* rock-salt YN (1 1 0) (space group #225), film 8.6 angstroms in thickness: PBEsol WF 2.65 eV
* In2SeS (space group R3m), sheet, 4 layers: HSE06@PBE calculated minimum direct energy gap 1.317 eV
* Fe2PtNi3 (space group #123): PBEsol E_form -0.03 eV per atom
* AlVC2 (space group P63mc), (10-10) surface, 14.2 Å film: HSE06 (remark: doubtful: the step to a band edge, which was taken from another method's bands, may not hold here) VBM depth below vacuum 5.43 eV
* WNbSi4 (0 0 1) (space group #141), film 8.0 angstroms in thickness: r2SCAN (remark: doubtful: it includes the strain energy of another functional's geometry) E_surf 2.21 J/m2
* CdI2-type SnSe2, nanosheet, 3L: PBE+D3(BJ) VBM depth below vacuum 5.91 eV
* pyrite-type RuS2 (0 0 1) (space group #205), film 8.4 angstroms in thickness: HSE06 VBM depth below vacuum 5.68 eV
* GaAl2As3 (space group Imm2), (010) surface, 18.3 Å film: PET-MAD-S 1.6 (machine-learned potential) E_surf 0.87 J/m2
* Sn3S4Se2 (space group Cm), sheet, 1 layer: PBE+D3(BJ) (remark: doubtful) VBM depth below vacuum 6.10 eV
* 2H-GaSb (11-20), film 6.6 angstroms in thickness: revPBE (remark: doubtful: it includes the strain energy of another functional's geometry) E_surf 0.32 J/m2
* Cd9Zn2HgS12 (space group #8): PBE calculated band gap 1.07 eV
* Li3Ga2 (0001) (space group #166), film 4.6 angstroms in thickness: PBEsol E_surf 0.75 J/m2
* rhombohedral Bi (0001), film 3.9 angstroms in thickness: WC calculated band gap 0.50 eV [expt.: bulk Bi (R-3m): smallest direct gap = 0.01 eV (0 K, L-point gap of a semimetal, indirect band overlap)]
* fluorite-type NiSi2 (1 1 1), film 12.4 angstroms in thickness: rev-vdW-DF2 density of states within about 0.2 eV of the Fermi energy 0.306 states/eV per atom
* SrCu2Sb2 (1 0 0) (space group #129), film 9.0 angstroms in thickness: r2SCAN mean nearest-neighbour distance 2.724 Å, slab thickness between the outermost nuclei 7.308 Å, shortest nearest-neighbor distance 2.549 Å
* Mo2SeTe3 (space group Pmn21), sheet, 1 layer: vdW-DF-cx (remark: doubtful) conduction band minimum below the vacuum level 3.79 eV
* ordered AlP0.75As0.25 (space group #160): PBEsol average electron effective mass 0.32 m_0
* VNbC2 (1 1 0) (space group #123), film 6.5 angstroms in thickness: PBEsol WF 3.86 eV
* Ga2TeSe (space group R3m), sheet, 2 layers: LDA calculated band gap 0.85 eV [expt.: GaTe0.5Se0.5 (alloy, monoclinic, C2/m): band gap = 1.8 eV (nanostructure, photoluminescence)]
* Zn2ZrTiO6 (space group C2/m): MACE-MPA-0+D3(BJ) (machine-learned potential) E_form -2.58 eV per atom
* ε-GaSe, neutral interstitial Li atom (Li_i), 32-atom simulation cell, -0.75% equibiaxial strain parallel to (0001): PBE+D3(BJ) greatest distance moved by any host atom 0.162 Å
* willemite-II Si3N4, neutral Si antisite on the N site (SiN), simulation box of 28 atoms: HSE06@PBE calculated widest band gap in the vicinity of the Fermi level 2.063 eV, calculated highest occupied to lowest unoccupied eigenvalue gap 1.267 eV, total spin moment per cell 1 μ_B, largest local magnetic moment (spin contribution) 0.234 μ_B [expt.: undoped Si3N4 (amorphous): band gap = 5.0 eV (stoichiometric)]
* Fe3Co2Ni (space group #123): PET-OMat-S (machine-learned potential) bulk modulus B0 164 GPa
* ordered Ga0.5Al0.5N (11-20) (space group #156), film 4.7 angstroms in thickness: PBEsol conduction band minimum below the vacuum level 3.90 eV
* NaHF2 (space group #140), substitutional Ca on the Na site (CaNa), 1 out of 8: PBEsol ΔE_sub 0.60 eV
* SnSi3C4 (space group R3m), B substituting for C (site 1 of 2), under -0.5% of biaxial strain in the (111) plane (on the ordered crystal's own axes), 1 in 16: SCAN (remark: doubtful: the moment doesn't fit the electron count, so bands are partly filled on this k-mesh) total spin moment per cell 0.717 μ_B, largest local magnetic moment (spin contribution) 0.146 μ_B
* ordered PtSe0.25S1.75, neutral vacancy on the Pt sublattice (VPt) (next to 6 S) in a sheet, simulation box of 36 atoms: PBE (remark: doubtful) conduction band minimum below the vacuum level 5.86 eV
* TiO2 (0 1 0) (space group #62), film 7.5 angstroms in thickness: PBE calculated band gap 3.26 eV [expt.: TiO2 (TiO2(B)): band gap = 3.0 eV (n-type)]
* GaBP2 (1 0 0) (space group #115), film 5.3 angstroms in thickness: MACE-MPA-0 (machine-learned potential) E_surf 0.77 J/m2
* B20 AuBe: r2SCAN+D3(BJ)-ATM density of states within about 0.2 eV of the Fermi energy 0.247 states/eV per atom
* ordered CdS0.8Se0.2 (1 0 0) (space group #44), film 6.2 angstroms in thickness: PBEsol conduction band minimum below the vacuum level 4.13 eV
* CdHgSSe (space group P3m1), (11-20) surface, 8.4 Å film: revPBE VBM depth below vacuum 5.59 eV